First-principles data

| Compound | Space group | Case | Theory | Result | measured |
|---|---|---|---|---|---|
| CuI | - | free-standing 2D crystal, two layers, turned 180°, I over I | r²SCAN+D3(BJ) | interlayer binding energy of the bilayer 0.182 J/m^2 | - |
| Pd2CoNiGe2Si2 | Pm | 2 + 2 superlattice | GGA-PBE | theoretical energy gap 0.00 eV | - |
| zinc-blende GaAs | - | - | r²SCAN | G_VRH 47.03 GPa; isotropic Young's modulus in the Voigt–Reuss–Hill (VRH) scheme 116.5 GPa; elastic tensor component C11 118.3 GPa; elastic tensor component C12 51.99 GPa; elastic tensor component C44 59.44 GPa; Voigt-Reuss-Hill Poisson ratio ν_VRH 0.238 | shear modulus 46.6 GPa, Young's modulus 117 GPa, C11 118.8 GPa (single crystal, 298 K, adiabatic), C12 53.8 GPa (zinc blende, 300 K), C44 60.4 GPa, Poisson's ratio 0.29 (sphalerite) |
| HfZr₂MoC₂N₂ | Pm, No. 6 | 2 + 2 superlattice | optB88-vdW | theoretical energy gap 0.00 eV | - |